First-principles data

Calculations on Fe2Co2Pt3 (space group I4mm) with EAM (force field) (remark: doubtful: it relaxed to a cell whose proportions differ from the given one's by over 8%) yield a GH of 51.86 GPa, a polycrystalline Young's modulus (Hill) of 143.7 GPa, a second-order elastic constant C11 of 313.6 GPa, a second-order elastic constant C12 of 206.3 GPa, a second-order elastic constant C13 of 212.9 GPa and a second-order elastic constant C33 of 195.2 GPa. Calculations on T2-Ta5B2Si with PET-OMat-S (machine-learned potential) yield a GH of 174.0 GPa, a polycrystalline Young's modulus (Hill) of 421.9 GPa, a second-order elastic constant C11 of 479.4 GPa, a second-order elastic constant C12 of 111.0 GPa, a second-order elastic constant C13 of 143.5 GPa and a second-order elastic constant C33 of 444.9 GPa. With MACE-MPA-0 (machine-learned potential), we obtain for TiNbRu2 (space group Fm-3m) a GH of 47.90 GPa, a polycrystalline Young's modulus (Hill) of 133.2 GPa, a second-order elastic constant C11 of 254.5 GPa, a second-order elastic constant C12 of 175.6 GPa, a second-order elastic constant C44 of 54.50 GPa and a νH of 0.390. Calculations on trigonal Zr2S3Se (space group No. 156) with GFN1-xTB (tight binding) (remark: doubtful: it relaxed to a cell whose proportions differ from the given one's by over 8%) yield a GH of 17.51 GPa, a polycrystalline Young's modulus (Hill) of 47.20 GPa, a second-order elastic constant C11 of 109.7 GPa, a second-order elastic constant C12 of 51.15 GPa and a second-order elastic constant C13 of 23.31 GPa. With GFN1-xTB (tight binding), we obtain for zinc-blende SiGe (space group No. 216) a GH of 39.26 GPa, a polycrystalline Young's modulus (Hill) of 100.5 GPa, an energy difference ΔE with respect to the Pm phase of -0.16 meV atom⁻¹, a νH of 0.281 and an empirically predicted hardness HV of 5.928 GPa. With GFN1-xTB (tight binding), we obtain for tetragonal CdPb3Te4 (space group No. 139) a GH of 37.18 GPa, a polycrystalline Young's modulus (Hill) of 96.84 GPa, a max. Γ phonon freq. (computed cell) of 152.8 cm^-1, a ΔE relative to the P4/mmm configuration of -9.600 meV atom⁻¹ and a νH of 0.302. Calculations on cubic InN with DFT-PBE yield a GH of 49.20 GPa, a polycrystalline Young's modulus (Hill) of 128.7 GPa, a νH of 0.308, an empirically predicted hardness HV of 7.429 GPa, a longitudinal wave speed cL in a polycrystal of 5.233 km s⁻¹ and a shear sound speed (polycrystalline) of 2.757 km s⁻¹. In the lab, InN (P63mc) shows a nanoindentation hardness of 8.8 GPa (295 K, nanoindentation on the basal faces). With PET-OMAD-S (machine-learned potential), we obtain for trigonal V2ZrN3 (space group No. 164) a GH of 122.3 GPa, a polycrystalline Young's modulus (Hill) of 319.6 GPa, a second-order elastic constant C11 of 407.7 GPa, a second-order elastic constant C12 of 174.1 GPa, a second-order elastic constant C13 of 226.0 GPa and a second-order elastic constant C33 of 410.7 GPa. With PET-MAD-S 1.6 (machine-learned potential), we obtain for tetragonal AlGa4As5 (space group No. 119) a GH of 40.27 GPa, a polycrystalline Young's modulus (Hill) of 99.93 GPa, a νH of 0.241, an empirically predicted hardness HV of 6.081 GPa, a longitudinal wave speed cL in a polycrystal of 4.883 km s⁻¹ and a shear sound speed (polycrystalline) of 2.853 km s⁻¹. Calculations on Na3Cl2Br (space group Immm) with DFT-PBE yield a GH of 13.23 GPa and a polycrystalline Young's modulus (Hill) of 33.19 GPa. With MACE-MPA-0 (machine-learned potential), we obtain for orthorhombic SnSiO4 (space group No. 30) a GH of 56.23 GPa, a polycrystalline Young's modulus (Hill) of 148.2 GPa, a νH of 0.318, a longitudinal wave speed cL in a polycrystal of 6.063 km s⁻¹, a shear sound speed (polycrystalline) of 3.131 km s⁻¹ and a θD^el of 481.7 K. With revPBE+D3(BJ), we obtain for wurtzite InSb (space group P63mc) (remark: doubtful) a GH of 17.50 GPa, a polycrystalline Young's modulus (Hill) of 46.31 GPa, a second-order elastic constant C11 of 67.87 GPa, a second-order elastic constant C12 of 37.24 GPa, a second-order elastic constant C13 of 23.96 GPa and a second-order elastic constant C33 of 87.11 GPa. As measured, InSb (zincblende, F-43m) has a shear modulus of 24.2 GPa (isotropic polycrystal average) and a Young's modulus of 61.9 GPa (isotropic polycrystal average). With MACE-MPA-0 (machine-learned potential), we obtain for tetragonal Mo3Nb3C4 (space group No. 99) a GH of 130.6 GPa, a polycrystalline Young's modulus (Hill) of 345.4 GPa, a second-order elastic constant C11 of 508.8 GPa, a second-order elastic constant C12 of 253.7 GPa, a second-order elastic constant C13 of 221.0 GPa and a second-order elastic constant C33 of 510.1 GPa. Calculations on trigonal Ca2NCl (space group No. 164) with SevenNet-0+D3(BJ) (machine-learned potential) yield a GH of 28.78 GPa, a polycrystalline Young's modulus (Hill) of 74.35 GPa, a second-order elastic constant C11 of 121.1 GPa, a second-order elastic constant C12 of 48.38 GPa, a second-order elastic constant C13 of 17.84 GPa and a second-order elastic constant C33 of 127.2 GPa. With MACE-MPA-0+D3(BJ) (machine-learned potential), we obtain for cubic PbRbI3 a GH of 6.41 GPa, a polycrystalline Young's modulus (Hill) of 17.16 GPa, a second-order elastic constant C11 of 40.79 GPa, a second-order elastic constant C12 of 6.19 GPa, a second-order elastic constant C44 of 2.80 GPa and a νH of 0.339. With DFT-PBEsol, we obtain for monoclinic Al2GaScN4 (space group No. 6) a GH of 80.59 GPa, a polycrystalline Young's modulus (Hill) of 210.3 GPa, a νH of 0.305, a longitudinal wave speed cL in a polycrystal of 8.442 km s⁻¹ and a shear sound speed (polycrystalline) of 4.473 km s⁻¹. With PET-OMat-S (machine-learned potential), we obtain for orthorhombic Co2Mn2N (space group No. 65) a GH of 90.05 GPa and a polycrystalline Young's modulus (Hill) of 228.4 GPa. With DFT-PBEsol, we obtain for Cu (space group Fm-3m) (remark: doubtful) a GH of 61.65 GPa, a polycrystalline Young's modulus (Hill) of 166.1 GPa, a second-order elastic constant C11 of 223.3 GPa, a second-order elastic constant C12 of 160.3 GPa, a second-order elastic constant C44 of 96.41 GPa and a νH of 0.347. Experiment gives Cu (Fm-3m) a shear modulus of 46 GPa (298 K, annealed), a Young's modulus of 130 GPa (fcc, 298 K), a C11 of 168 GPa (single crystal, 300 K), a C12 of 121.4 GPa (cubic, single crystal, 298 K), a C44 of 75.4 GPa (single crystal, 298 K, adiabatic) and a Poisson's ratio of 0.33 (polycrystal, cast). With PET-OMat-S (machine-learned potential), we obtain for rhombohedral Tl4As3 (space group No. 166) a GH of 8.50 GPa, a polycrystalline Young's modulus (Hill) of 23.35 GPa, a second-order elastic constant C11 of 43.71 GPa, a second-order elastic constant C12 of 21.66 GPa, a second-order elastic constant C13 of 25.46 GPa and a second-order elastic constant C33 of 44.55 GPa. Calculations on FeSi-type OsSi (space group P213) with MACE-MPA-0 (machine-learned potential) yield a GH of 89.69 GPa, a polycrystalline Young's modulus (Hill) of 215.2 GPa, a second-order elastic constant C11 of 166.1 GPa, a second-order elastic constant C12 of 96.14 GPa, a second-order elastic constant C44 of 165.0 GPa and a νH of 0.200. Calculations on wurtzite GaAs (space group No. 186) with DFT (LDA) yield a GH of 45.31 GPa, a polycrystalline Young's modulus (Hill) of 113.0 GPa, a total energy per atom referenced to the zinc-blende (B3) structure of 10.78 meV atom⁻¹, a νH of 0.247 and an empirically predicted hardness HV of 6.842 GPa. As measured, GaAs (F-43m) has a Young's modulus of 116 GPa, a Poisson's ratio of 0.244 (isotropic average of measured elastic constants) and a Knoop hardness of 7.35 GPa (Knoop microindentation). As measured, GaAs (phase not stated) has a shear modulus of 46.6 GPa (isotropic average). Calculations on Mn2NiHgAl4 (space group Pmmm) with PET-OMat-S (machine-learned potential) yield a GH of 47.09 GPa, a polycrystalline Young's modulus (Hill) of 124.6 GPa, a νH of 0.323, a longitudinal wave speed cL in a polycrystal of 5.104 km s⁻¹, a shear sound speed (polycrystalline) of 2.611 km s⁻¹ and a θD^el of 358.4 K. Calculations on orthorhombic In2Ru (space group No. 70) with MACE-MPA-0 (machine-learned potential) yield a GH of 37.04 GPa, a polycrystalline Young's modulus (Hill) of 100.1 GPa, a νH of 0.351, a longitudinal wave speed cL in a polycrystal of 4.056 km s⁻¹, a shear sound speed (polycrystalline) of 1.943 km s⁻¹ and a θD^el of 245.2 K. Calculations on trigonal WCs4SeO6 (space group No. 143) with PET-MAD-S 1.6 (machine-learned potential) yield a GH of 7.21 GPa, a polycrystalline Young's modulus (Hill) of 19.59 GPa, a second-order elastic constant C11 of 39.45 GPa, a second-order elastic constant C12 of 19.68 GPa, a second-order elastic constant C13 of 15.99 GPa and a second-order elastic constant C33 of 29.72 GPa. Calculations on CdBe4SSe4 (space group Imm2) with PET-OMat-S (machine-learned potential) yield a GH of 40.79 GPa, a polycrystalline Young's modulus (Hill) of 102.2 GPa, a νH of 0.252, a longitudinal wave speed cL in a polycrystal of 5.307 km s⁻¹, a shear sound speed (polycrystalline) of 3.055 km s⁻¹ and a θD^el of 379.4 K. With DFT-PBEsol, we obtain for tetragonal PNbS4 (space group No. 82) (remark: doubtful) a GH of 5.20 GPa, a polycrystalline Young's modulus (Hill) of 13.73 GPa, a second-order elastic constant C11 of 19.69 GPa, a second-order elastic constant C12 of 3.80 GPa, a second-order elastic constant C13 of 13.62 GPa and a second-order elastic constant C33 of 26.26 GPa. Calculations on zinc-blende CdS with PBE+D3(BJ) yield a GH of 15.83 GPa, a polycrystalline Young's modulus (Hill) of 43.61 GPa, a second-order elastic constant C11 of 70.65 GPa, a second-order elastic constant C12 of 53.97 GPa and a second-order elastic constant C44 of 24.26 GPa. In experiments on CdS (P63mc), the shear modulus is 15 GPa. In experiments on CdS (hexagonal, P63mc), the Young's modulus is 42 GPa (polycrystal, 293 K). Calculations on rock-salt ScN (space group Fm-3m) with DFT-PBE yield a GH of 156.2 GPa, a polycrystalline Young's modulus (Hill) of 371.6 GPa, a second-order elastic constant C11 of 387.4 GPa, a second-order elastic constant C12 of 105.0 GPa, a second-order elastic constant C44 of 167.2 GPa and a νH of 0.189. With PET-OMAD-S (machine-learned potential), we obtain for orthorhombic Al5WTi2 (space group No. 25) a GH of 72.24 GPa and a polycrystalline Young's modulus (Hill) of 181.2 GPa. Calculations on tetragonal InSc2N3 (space group No. 139) with PET-OMat-S (machine-learned potential) yield a GH of 117.3 GPa, a polycrystalline Young's modulus (Hill) of 288.9 GPa, a second-order elastic constant C11 of 364.5 GPa, a second-order elastic constant C12 of 66.96 GPa, a second-order elastic constant C13 of 116.8 GPa and a second-order elastic constant C33 of 283.9 GPa. Calculations on Mn2ZnCuIn8 (space group P422) with MACE-MPA-0 (machine-learned potential) yield a GH of 20.71 GPa, a polycrystalline Young's modulus (Hill) of 54.89 GPa, a second-order elastic constant C11 of 75.13 GPa, a second-order elastic constant C12 of 44.62 GPa, a second-order elastic constant C13 of 37.50 GPa and a second-order elastic constant C33 of 81.55 GPa. Calculations on trigonal Nb4TaHfN6 (space group No. 156) with MACE-MPA-0 (machine-learned potential) yield a GH of 165.2 GPa, a polycrystalline Young's modulus (Hill) of 432.3 GPa, a second-order elastic constant C11 of 625.5 GPa, a second-order elastic constant C12 of 254.1 GPa, a second-order elastic constant C13 of 223.4 GPa and a second-order elastic constant C33 of 743.6 GPa.